Simulation summary

Compound  Symmetry  Case  Functional  Remark  Result  experiment
Bi₄SSeTe₄  C2/m  -  PBE+D3(BJ)  doubtful: the gap is so narrow that the bands may be crossed or inverted  computed energy band gap 0.1 eV  -
magnesium tin cadmium selenide (Mg₂SnCdSe₄)  P4/mmm  Ga on the Cd site, substituted fraction x = 1/4  GGA-PBEsol  -  ΔE_sub 0.3 eV  -
antifluorite Be₂B  Fm3̄m  (111) facet, film thickness 7.9 Å  RPBE  doubtful: it includes the strain energy of another functional's geometry  E_surf 2.1 J m⁻²  -
bcc Fe  Im-3m  (110) surface, 13.8 Å film  r²SCAN  -  E_surf 2.5 J m⁻²  Fe (δ, Im-3m): mean surface energy = 1.91 J/m² (at melting point, in argon, zero creep)
PdNiGeSi  Pmc2₁  (010) facet, film thickness 12.1 Å  GGA-PBE  -  E_surf 1.4 J m⁻²  -
B20 CoSi  P2₁3  (001) facet, film thickness 6.6 Å  MACE-MPA-0 (machine-learned potential)  -  E_surf 2.0 J m⁻²  -
niobium tungsten selenide (NbWSe₄)  P6̄m2  neutral missing W atom, 24-atom cell, chemical potentials of the pure elements  rVV10  -  defect formation energy 3.9 eV  -
Hf₈C₅N  C222  -  PET-OMat-S (machine-learned potential)  -  shear modulus (VRH average) 123.7 GPa; E_Hill 307.2 GPa; highest Gamma-point phonon wavenumber of the calculated cell 643.2 cm⁻¹; mixing energy relative to Hf₄N₃ and Hf₄C₃ in the I4/mmm structure -15.01 meV atom⁻¹; Hill-averaged Poisson ratio 0.242; polycrystalline longitudinal sound velocity 5.362 km s⁻¹  -
Ta4Nb2N3  C2/m  -  rev-vdW-DF2  -  electronic density of states near the Fermi level (within about 0.4 eV) 0.400 states/eV per atom  -
Al₃NPSb  Cm  (010) facet, film thickness 7.3 Å  MACE-MPA-0 (machine-learned potential)  -  E_surf 0.5 J m⁻²  -
zinc blende ScN  -  -  GGA-PBEsol  -  computed energy band gap 2.4 eV  ScN (Fm-3m): band gap = 0.9 eV
CaPt5  P6/mmm  -  r²SCAN  -  volumetric mass density 15.46 g/cm³; average nearest-neighbor distance ⟨dNN⟩ 2.750 Å; length of lattice vector a 5.358 Å; lattice constant c 4.388 Å; avg. distance from Pt to its 6 NNs 2.682 Å  a = 5.322, c = 4.368 Å
TaTiCN  P4/mmm  -  r²SCAN  -  electronic density of states near the Fermi level (within about 0.4 eV) 0.345 states/eV per atom  -
In2Ga6P6SbAs  P1  -  r²SCAN  -  volumetric mass density 4.681 g/cm³; average nearest-neighbor distance ⟨dNN⟩ 2.400 Å; length of lattice vector a 6.957 Å; lattice parameter b 8.011 Å; lattice constant c 8.025 Å; avg. distance from As to its 4 NNs 2.478 Å  -
gallium antimonide (GaSb)  I4̄m2  (100) facet, film thickness 8.3 Å  GGA-PBEsol  -  electronic density of states near the Fermi level (within about 0.2 eV) 0.378 states/eV per atom  -
Au  -  (111)-oriented film, ca. 9 Å thick, outermost gold exchanged for indium  GGA-PBE  -  average nearest-neighbor distance ⟨dNN⟩ 2.824 Å; vertical distance between the top and bottom atoms 7.547 Å; distance from a substituent to the closest unsubstituted atom of the slab 2.796 Å  -
gamma-Ta₅Si₃  -  neutral missing Si atom, 32-atom host supercell  r²SCAN  -  electronic density of states near the Fermi level (within about 0.4 eV) 0.562 states/eV per atom  -
ZrFe₆SiGe₅  P6̄m2  -  MACE-MPA-0 (machine-learned potential)  -  enthalpy of formation -0.3 eV atom⁻¹  -
monoclinic LiYO₂  -  -  GGA-PBEsol  -  smallest interatomic separation 1.894 Å  -
La₃BiSc₂Al₂O₁₂  P4̄  -  SevenNet-0 (machine-learned potential)  -  enthalpy of formation -3.1 eV atom⁻¹  -
zirconium titanium nitride (ZrTiN₂)  P6̄m2  (112̄0) facet, film thickness 6.1 Å  DFT-LDA  doubtful: it includes the strain energy of another functional's geometry  E_surf 2.8 J m⁻²  -
β-quartz BeF₂  -  -  PBE+D3(BJ)  -  computed energy band gap 7.9 eV  -
Ge₂AsP  Cm  freestanding sheet, 1 layer thick  DFT-LDA  -  ionization potential (IP) 5.6 eV  -
WMoSe4  P-6m2  P substituting for Se (next to 3 W), 1 in 16  PBE+D3(BJ)  -  length of lattice vector a 3.281 Å; lattice constant c 12.54 Å; mean dopant–neighbour distance over the 3 closest atoms 2.413 Å; volumetric strain based on volume per atom -1.412 %  -